DFT results

HSE06 gives the (11-20) surface of mercury zinc sulfide HgZn2S3 (P3m1, #156) (t_film = 9.7 Å) a computed bandgap of 2.46 eV.
HSE06 gives the ZrTiAs2Te2 (100) surface (Imm2, #44) (t_film = 3.6 Å) a computed bandgap of 0.42 eV.
TM predicts that the (001) surface of VW2 (I4/mmm) (4.6 Å film) has a computed bandgap of 0.00 eV.
PBEsol predicts that the (11-20) surface of barium vanadium fluoride BaVF6 (R-3, #148) (t_film = 3.7 Å) (remark: doubtful: the gap is so narrow that the bands may be crossed or inverted) has a computed bandgap of 0.06 eV.
HISS predicts that the (010) surface of barium silver bismuth telluride BaAgBiTe3 (P21/m, #11) (t_film = 6.8 Å) has a computed bandgap of 1.48 eV.
N12-SX gives the (001) surface of Na3LiWO5 (P-1) (14.1 Å film) a computed bandgap of 4.70 eV.
HSE12 predicts that the (10-10) surface of palladium nickel fluoride PdNiF6 (R-3, #148) (t_film = 4.3 Å) (remark: doubtful: the run may have ended in a false, metastable or unconverged electronic or spin state) has a computed bandgap of 0.00 eV.
HISS gives the Nb-W-Al compound NbW2Al (Immm, #71) (remark: doubtful: it relaxed to a cell whose proportions differ from the given one's by over 8%) a computed bandgap of 0.00 eV.
PBEsol gives InAlBP3 (P3m1, #156) (remark: doubtful: the gap is so narrow that the bands may be crossed or inverted) a computed bandgap of 0.14 eV.
PBEsol+DMFT gives the sodium zinc copper fluoride Na2ZnCuF6 (Amm2, #38) a computed bandgap of 5.62 eV.
HSE06 gives the rubidium lithium indium chloride RbLi2InCl6 (R-3, #148) a computed bandgap of 5.41 eV.
HSE06 predicts that Cs3Rb2AuBiSb (R3m) has a computed bandgap of 1.19 eV.
rev-vdW-DF2 predicts that the (100) surface of SrAuP (I41md) (4.3 Å film) has a computed bandgap of 0.35 eV.
HSEsol gives the (100) surface of MgAg2SiS4 (I-42m) (8.2 Å film) a computed bandgap of 1.59 eV.
HSE06 gives an ultrathin sheet of CoC4N2H4Cl2 (Cmmm, #65) (3L) a computed bandgap of 2.77 eV.
HISS gives the potassium iridium fluoride KIrF6 (R-3m, #166) a computed bandgap of 2.95 eV.
r2SCAN-L predicts that the rubidium gold selenide RbAuSe (Cmcm, #63) has a computed bandgap of 1.98 eV.
PBEsol predicts that the (001) surface of barium gold germanide BaAuGe2 (Cmcm, #63) (t_film = 6.7 Å) has a computed bandgap of 0.00 eV.
SCAN gives the KCO2H (100) surface (Cmcm, #63) (t_film = 8.8 Å) a computed bandgap of 4.75 eV.
PBEsol gives the Sr2Ti2AsSbOF2 (100) surface (I4mm, #107) (t_film = 8.1 Å) a computed bandgap of 0.00 eV.
HSE06 gives the (11-20) surface of sodium terbium sulfide NaTbS2 (R-3m, #166) (t_film = 7.9 Å) a computed bandgap of 3.23 eV.
HSE12 predicts that the (110) surface of Ca-Pd-Au compound Ca3Pd2Au (P4/mmm, #123) (t_film = 9.9 Å) has a computed bandgap of 0.00 eV.
HSEsol predicts that a sheet of WMoO6 (Pm) (2 layers) has a computed bandgap of 1.90 eV.
When ScNiSb (F-43m) is measured, the band gap is 0.38 eV (Arrhenius fit of resistivity). LAK predicts that half-Heusler ScNiSb (F-43m) has a computed bandgap of 0.46 eV.
Experimentally, Li2CO3 (C2/c) has an optical gap of 7.5 eV (roughly, between 7.1 and 7.6 eV by the onset's assumed shape, at 295 K, by reflection electron energy loss spectroscopy). HSE06 gives Li2CO3 (P63/mmc) a computed bandgap of 5.77 eV.
HISS gives the Pb2CdSeTe2 (100) surface (C2/m, #12) (t_film = 13.0 Å) a computed bandgap of 1.58 eV.
PBEsol predicts that the (001) surface of Ti-Ni compound Ti2Ni (I4/mmm, #139) (t_film = 14.4 Å) has a computed bandgap of 0.00 eV.
r2SCAN gives the (100) surface of Sr-Pd-Ga compound Sr2Pd2Ga (Fdd2, #43) (t_film = 7.6 Å) a computed bandgap of 0.00 eV.
HISS predicts that Cs2MoOBr5 (I4mm, #107) has a computed bandgap of 3.26 eV.
HSE06 gives the (010) surface of K2CdO2 (Pbcn) (9.2 Å film) a computed bandgap of 2.12 eV.
HSE06 gives the (100) surface of Zr-Fe compound Zr3Fe (Cmcm, #63) (t_film = 8.1 Å) a computed bandgap of 0.00 eV.
r2SCAN gives the InGaB2As4 (010) surface (P1, #1) (t_film = 3.7 Å) a computed bandgap of 1.50 eV.